[GGA-PBE] Ga2NCl, 2D sheet: calculated direct band gap = 2.146 eV
[r²SCAN] Pb3Zr2TiO9 in Pm, monoclinic, (010) biaxial strain, ε_∥ = +1.6%, ε_⊥ = 0: calculated direct band gap = 3.188 eV
[r²SCAN] ordered Ga0.75Al0.25N in Pm, monoclinic, uniaxial strain ε = +2.4% along [010]: calculated direct band gap = 2.907 eV [experiment: Ga0.75Al0.25N (alloy, P63mc): band gap = 3.95 eV (film, 106 nm, 300 K, spectroscopic ellipsometry)]
[RPBE] MgSiO3 in C2/m, monoclinic, (100) biaxial strain, ε_∥ = +3%, ε_⊥ = 0: calculated direct band gap = 4.611 eV [experiment: unstrained MgSiO3 (enstatite, Pbca): band gap = 8.8 eV (300 K, normal-incidence specular reflectance)]
[LDA] wurtzite GaN: calculated direct band gap = 2.011 eV [experiment: band gap = 3.4 eV (wurtzite, optical)]
[HSE06] ordered Hf0.5Ti0.5O2 in Cm, monoclinic, uniaxial strain ε = +2% along [010]: calculated direct band gap = 4.749 eV
[HSE06@PBE] K2BaSnO4 in C2/m, monoclinic, +2.4% (100) biaxial strain: calculated direct band gap = 3.246 eV
[HSE06@PBE] ordered In0.5Ga0.5P0.5As0.5 in Pm, monoclinic, -1.2% (100) biaxial strain: calculated direct band gap = 1.219 eV
[rev-vdW-DF2] ordered Sn0.25Ge0.75Se in Pm, monoclinic, +3% (001) biaxial strain: calculated direct band gap = 0.865 eV
[GGA-PBE] Ca4BiAs in I4mm, at 1.5 GPa (remark: doubtful: the gap is so narrow that the bands may be crossed or inverted): calculated direct band gap = 0.136 eV
[PBE0@PBE] LiBaCl3 in Pm-3m, cubic: calculated direct band gap = 6.398 eV
[HSE06@PBE] ordered Cd0.5Zn0.5Cl2 in I-4, tetragonal: calculated direct band gap = 5.015 eV